DFT results

formula; space group; system; method; remark; result; expt.
ordered Al₀.₅In₀.₅N; R3̄m; +1.5% [0001] uniaxial strain; LDA; -; "lowest optical-branch frequency at the BZ center (negative for an imaginary mode) 180.2 cm-1; average electronic part of the relative permittivity 7.213"; -
Nb3ZrN4; C2/m; -; PET-MAD-S 1.6 (machine-learned potential); -; E_f -1.36 eV per atom; -
Ti3VSi4; Pmmm; -; GGA-PBE; -; density of states within about 0.2 eV of the Fermi energy 0.620 states/eV per atom; -
KFeCl₃; Pnma; -; LDA; -; largest on-site spin moment 3.454 Bohr magnetons; ordered moment 4.1 μB (for Fe, 4.2 K, neutron powder diffraction)
KNaAl2Te4; I422; -1.5% uniaxial strain along [001]; GGA-PBEsol; -; atomic volume 29.3 Å^3/atom; -
ordered In₀.₅Al₀.₂₅Ga₀.₂₅P₀.₇₅As₀.₂₅; Pmm2; under 2 GPa pressure; GGA-PBE; -; "lattice parameter a 4.050 Å; unit-cell parameter b 8.078 Å; c 5.746 Å; mass density 4.365 g/cm3; ⟨dNN⟩ 2.436 Å; shortest In–neighbor distance in the first coordination shell 2.531 Å"; -
NbAl; P6̄m2; -; GGA-PBEsol; -; "density of states within about 0.2 eV of the Fermi energy 0.693 states/eV per atom; average Fermi velocity 4.801 10⁵ m/s"; -
GaP; -; -; GGA-PBE; -; "speed of sound (longitudinal, polycrystalline) 6.009 km/s; shear sound speed (polycrystalline) 3.572 km/s; elastic-constant Debye temperature TD 427.9 K"; longitudinal speed of sound 6.32 km/s (298 K), transverse speed of sound 3.75 km/s, Debye temperature 460 K (zincblende, 300 K)
FeMgO2; C2/m; -; GGA-PBEsol; not the ground state; atomic volume 9.5 Å^3/atom; -
cubic BaTiO₃; -; -; rigid-ion Morse (force field); -; atomic volume 12.8 Å^3/atom; volume 13.61 Å³/atom (diffraction)
MoC; P6₃/mmc; -; vdW-DF; doubtful: it includes the strain energy of another functional's geometry; E_f -0.06 eV per atom; MoC (phase not stated): formation enthalpy -2 kcal/mol (298 K)
tetragonal perovskite SrRuO₃; I4/mcm; -1% (001) biaxial strain; GGA-PBE; -; "density of states within about 0.2 eV of the Fermi energy 0.427 states/eV per atom; DOS spin polarization near EF -33.33 %; largest on-site spin moment 1.324 Bohr magnetons; strain energy 2.230 meV/atom; mean biaxial stress (tension positive) -2.892 GPa"; unstrained SrRuO3 (perovskite, Pnma): ordered moment 1.4 μB (for Ru, neutron diffraction)
H₂Sb₂TiO₆; P3̄m1; -; PBE+D3(BJ); -; calculated direct gap Eg,dir 2.453 eV; -
Hf3W3C5; Cm; +1.5% biaxial strain in the (001) plane, other dimensions held; GGA-PBEsol; -; "density of states within about 0.4 eV of the Fermi energy 0.364 states/eV per atom; strain energy 9.627 meV/atom; mean biaxial stress (tension positive) 8.357 GPa"; -
AgCu3O2; Cmce; -; PBEsol0; -; calculated direct gap Eg,dir 2.561 eV; -
As2Se3; -; sheet, -1.2% uniaxial strain in its plane, at right angles to a shortest lattice vector; GGA-PBE; -; ionisation energy 5.20 eV; -